First-principles data

r2SCAN meta-GGA predicts that chromium pentafluoride (CrF$_5$) (space group Pbcm, orthorhombic) (remark: doubtful: it includes the strain energy of another functional's geometry) has a formation energy per atom of -2.4 eV per atom. In the lab, it shows a formation enthalpy of -1244 kJ/mol, or -2.149 eV per atom (give or take 0.021, at 298 K, from gas-phase and heterogeneous equilibria).
r2SCAN meta-GGA gives Zr$_3$GeO (space group Cmcm, orthorhombic) a formation energy per atom of -1.6 eV per atom.
r2SCAN+D3(BJ) gives triclinic CaSi$_2$O$_5$ a formation energy per atom of -3.2 eV per atom. In experiments on CaSi2O5 (P-1), the formation enthalpy is -2483 kJ/mol, or -3.217 eV per atom (by high-temperature oxide melt calorimetry).
DFT (PBEsol) gives In$_2$Ga$_6$As$_6$BiP (space group Pm, monoclinic) a formation energy per atom of -0.2 eV per atom.
vdW-DF-cx predicts that Pd$_6$Sn$_2$Si (palladium tin silicide) (space group P$\bar{6}$2m, hexagonal) (remark: doubtful: it includes the strain energy of another functional's geometry) has a formation energy per atom of -0.6 eV per atom.
DFT-LDA predicts that PtNi$_2$Si$_4$ (platinum nickel silicide) (space group R$\bar{3}$m, rhombohedral) (remark: doubtful: it includes the strain energy of another functional's geometry) has a formation energy per atom of -0.5 eV per atom.
HSE06 hybrid DFT gives intermetallic Y$_2$NiIn (space group P4/mmm, tetragonal) (remark: doubtful: it includes the strain energy of another functional's geometry) a formation energy per atom of -0.5 eV per atom.
PET-OMat-S (machine-learned potential) gives intermetallic NiPtAl (space group Pnma, orthorhombic) a formation energy per atom of -0.7 eV per atom.
MACE-MPA-0 (machine-learned potential) gives intermetallic Co$_5$Cu (space group P$\bar{6}$m2, hexagonal) a formation energy per atom of 0.0 eV per atom.
MACE-MPA-0 (machine-learned potential) gives intermetallic Pd$_4$Cd$_4$Ag (space group Imm2, orthorhombic) a formation energy per atom of -0.3 eV per atom.
r2SCAN+D3(BJ) predicts that Na$_2$HgSnSe$_4$ (sodium mercury tin selenide) (space group I$\bar{4}$, tetragonal) (remark: doubtful: it includes the strain energy of another functional's geometry) has a formation energy per atom of -0.7 eV per atom.
PET-OMat-S (machine-learned potential) predicts that Ca2Rh2Sb (space group C2/c) has a formation energy per atom of -0.7 eV per atom.
AM05 gives Sc$_4$AlInSi$_4$ (scandium aluminum indium silicide) (space group P4/m, tetragonal) (remark: doubtful: it includes the strain energy of another functional's geometry) a formation energy per atom of -0.7 eV per atom.
r2SCAN-L gives intermetallic IrSn$_2$ (space group Fm$\bar{3}$m, cubic) (remark: doubtful: it includes the strain energy of another functional's geometry) a formation energy per atom of -0.3 eV per atom.
SCAN+rVV10 gives intermetallic Ru$_4$Ir$_5$Co$_3$ (space group P3m1, trigonal) (remark: doubtful: it includes the strain energy of another functional's geometry) a formation energy per atom of 0.1 eV per atom.
SevenNet-0 (machine-learned potential) predicts that GeO (space group Pmn21) (remark: doubtful: it includes the strain energy of another functional's geometry) has a formation energy per atom of -1.2 eV per atom. As measured, GeO (phase not stated) has a formation enthalpy of -62.6 kcal/mol (298.15 K, brown form).
r2SCAN meta-GGA predicts that majindeite (Mg$_2$Mo$_3$O$_8$) (remark: doubtful: this method may have relaxed the cell to another structure than the given one) has a formation energy per atom of -2.4 eV per atom.
r2SCAN+rVV10 predicts that Ti2NbIn (space group Fm-3m) has a formation energy per atom of -0.2 eV per atom.
DFT (PBEsol) gives MgCd$_5$S$_2$Se$_4$ (space group Cm, monoclinic) a formation energy per atom of -0.7 eV per atom.
DFT-LDA predicts that intermetallic TaAu$_5$ (space group C2/m, monoclinic) (remark: doubtful: it includes the strain energy of another functional's geometry) has a formation energy per atom of 0.0 eV per atom.
DFT (PBEsol) predicts that intermetallic SrCaPt$_2$Al$_6$ (space group Amm2, orthorhombic) has a formation energy per atom of -0.7 eV per atom.
MS-PBEl predicts that intermetallic Nb$_4$Mo$_3$Ru$_2$ (space group P$\bar{3}$m1, trigonal) (remark: doubtful: it includes the strain energy of another functional's geometry) has a formation energy per atom of -0.2 eV per atom.
DFT (PBEsol) predicts that Rb$_2$LaOsO$_6$ (rubidium lanthanum osmium oxide) (space group Fm$\bar{3}$m, cubic) has a formation energy per atom of -2.0 eV per atom.
rev-vdW-DF2 gives bismuth disulfide (BiS$_2$) (space group C2/m, monoclinic) a formation energy per atom of -0.4 eV per atom.
r2SCAN meta-GGA predicts that K$_2$AgSb (potassium silver antimonide) (space group Cmcm, orthorhombic) has a formation energy per atom of -0.5 eV per atom.
DFT (PBEsol) predicts that intermetallic RuRh$_2$Co$_2$ (space group P3m1, trigonal) has a formation energy per atom of 0.1 eV per atom.
r2SCAN+D3(BJ) gives ordered Mg$_{0.75}$Zn$_{0.25}$O (space group Cm, monoclinic) a formation energy per atom of -2.6 eV per atom.
PET-OMat-S (machine-learned potential) predicts that Sc4P3N (space group Pm-3m) has a formation energy per atom of -1.4 eV per atom.
DFT (PBEsol) predicts that intermetallic La$_3$Cu$_4$Al$_2$In$_2$ (space group Fmm2, orthorhombic) has a formation energy per atom of -0.3 eV per atom.
PET-OMAD-S (machine-learned potential) predicts that intermetallic CaAg$_4$ZnGa$_2$ (space group R$\bar{3}$m, rhombohedral) has a formation energy per atom of -0.2 eV per atom.
r2SCAN meta-GGA gives Ag$_3$PTe$_2$S$_2$ (space group Pc, monoclinic) a formation energy per atom of -0.1 eV per atom.
DFT (PBEsol) gives Hf$_4$GePN$_2$ (space group P$\bar{6}$m2, hexagonal) a formation energy per atom of -1.4 eV per atom.